With rev-vdW-DF2, we obtain for SbSe [Cm, #8] a density of states N(E) averaged over approximately EF ± 0.4 eV of 0.171 states/eV per atom. Calculations on Al3Ti10Sb3 [P-62m, #189] with r2SCAN+SOC yield a density of states N(E) averaged over approximately EF ± 0.4 eV of 0.778 states/eV per atom. With r²SCAN, we obtain for V2WO6 [P42/mnm, #136] a density of states N(E) averaged over approximately EF ± 0.4 eV of 0.369 states/eV per atom, a spin polarization near EF of 99.22 % and a largest single-site spin moment (m_max) of 1.566 Bohr magnetons. Experiment gives it an ordered moment of 0.9 μB (for V, neutron powder diffraction). With r²SCAN, we obtain for molybdenum substituting for aluminum in AlCo2Si2 [P-3m1, #164] (site fraction 1/6) a density of states N(E) averaged over approximately EF ± 0.4 eV of 0.312 states/eV per atom. Calculations on cadmium substituting for silver (site 1 of 2) in AgBa2 [P31m, #157] (site fraction 1/9) with r2SCAN+SOC yield a density of states N(E) averaged over approximately EF ± 0.4 eV of 1.153 states/eV per atom. With LDA, we obtain for Sc4SbTeS3 [Cm] a density of states N(E) averaged over approximately EF ± 0.4 eV of 0.339 states/eV per atom. With PBEsol, we obtain for Ru4Cs2AsP3 [Amm2, #38] a density of states N(E) averaged over approximately EF ± 0.4 eV of 0.515 states/eV per atom, a VRH shear modulus G of 30.48 GPa, a polycrystalline Young's modulus (Hill) of 75.93 GPa, a Γ-point frequency of the computational cell's topmost phonon branch of 408.1 cm-1, an enthalpy of mixing ΔH_mix from the I4/mmm end members CsRu2As2 and CsRu2P2 of -1.968 meV atom⁻¹ and an isotropic Poisson ratio (VRH) of 0.246. With PBEsol, we obtain for zinc substituting for chromium (site 1 of 2) in Cr2VScO6 [R3, #146] (site fraction 1/8) a density of states N(E) averaged over approximately EF ± 0.4 eV of 0.379 states/eV per atom, a spin polarization near EF of -83.80 %, a net magnetic moment of the simulation cell (spin only) of 14 Bohr magnetons and a largest single-site spin moment (m_max) of 2.337 Bohr magnetons. With vdW-DF-cx, we obtain for mercury substituting for indium in InCu2Rh [P4/mmm, #123] (site fraction 1/8) a density of states N(E) averaged over approximately EF ± 0.4 eV of 0.302 states/eV per atom. Calculations on W substituting for Zr (next to 4 Co and 3 Ni) in Zr4CoNi3 [Pmm2] (1 in 16) with r²SCAN yield a density of states N(E) averaged over approximately EF ± 0.4 eV of 0.671 states/eV per atom. Calculations on a neutral O vacancy (4-fold site) in RuAgO3 [Pmmm] (30-atom cell) with PBEsol yield a density of states N(E) averaged over approximately EF ± 0.4 eV of 0.542 states/eV per atom. With r²SCAN, we obtain for hafnium substituting for tin in NiAs-type SnPt (site fraction 1/16) a density of states N(E) averaged over approximately EF ± 0.4 eV of 0.333 states/eV per atom. Calculations on Si8C2Sn5Ge [Amm2, #38] with optB88-vdW yield a density of states N(E) averaged over approximately EF ± 0.4 eV of 0.190 states/eV per atom. Calculations on Cu4Rh2La [I4/mmm, #139] with HSE06 yield a density of states N(E) averaged over approximately EF ± 0.4 eV of 0.588 states/eV per atom. With HSE06, we obtain for vanadium substituting for indium (site 2 of 2) in In5Ti2 [P4/mbm, #127] (site fraction 1/20) a density of states N(E) averaged over approximately EF ± 0.4 eV of 0.324 states/eV per atom, a spin polarization near EF of -5.22 %, a net magnetic moment of the simulation cell (spin only) of 2.72 Bohr magnetons and a largest single-site spin moment (m_max) of 2.711 Bohr magnetons. With HSE06, we obtain for the (001) surface of Sr2Pd [Pnma] (4.8 Å film) a density of states N(E) averaged over approximately EF ± 0.4 eV of 0.577 states/eV per atom. Calculations on mercury substituting for gallium (12-fold site) in Ga3Y7N2 [P2/m, #10] (site fraction 1/6) with HSE06 yield a density of states N(E) averaged over approximately EF ± 0.4 eV of 0.310 states/eV per atom. Calculations on molybdenum substituting for niobium (next to 4 Ge, 4 Nb, 4 Ni and 1 Si) in Ni2Nb2GeSi [P4mm, #99] (site fraction 1/8) with r²SCAN yield a density of states N(E) averaged over approximately EF ± 0.4 eV of 0.654 states/eV per atom. Calculations on nickel substituting for platinum (site 3 of 3) in AuPt5 [P4/mmm, #123] (doped with 20% nickel) with LDA yield a density of states N(E) averaged over approximately EF ± 0.4 eV of 1.378 states/eV per atom, a spin polarization near EF of -12.60 % and a largest single-site spin moment (m_max) of 0.569 Bohr magnetons. Calculations on PtNi [C2/m, #12] with r²SCAN yield a density of states N(E) averaged over approximately EF ± 0.4 eV of 1.052 states/eV per atom, a spin polarization near EF of -63.71 % and a largest single-site spin moment (m_max) of 0.923 Bohr magnetons. As measured, Ni0.5Pt0.5 (alloy, Fm-3m) has an ordered moment of 0.28 μB (for Ni, magnetic diffuse neutron scattering). With r2SCAN+D3(BJ), we obtain for InCuSbS4 [Imma, #74] a density of states N(E) averaged over approximately EF ± 0.4 eV of 0.274 states/eV per atom. Calculations on PdCo [P-6m2, #187] with r²SCAN yield a density of states N(E) averaged over approximately EF ± 0.4 eV of 0.850 states/eV per atom, a spin polarization near EF of -64.70 % and a largest single-site spin moment (m_max) of 2.224 Bohr magnetons. Experimentally, PdCo (phase not stated) has an ordered moment of 1.97 μB (for Co, neutron diffraction). With SOGGA, we obtain for Ga5Co2La [Immm, #71] a density of states N(E) averaged over approximately EF ± 0.4 eV of 0.549 states/eV per atom. Calculations on arsenic substituting for sulfur in WSTe [F-43m, #216] (site fraction 1/16) with LDA (remark: doubtful: the cells may differ in a second way, such as a distortion that only some of them made, so their differences needn't come from the stated change) yield a density of states N(E) averaged over approximately EF ± 0.4 eV of 0.599 states/eV per atom.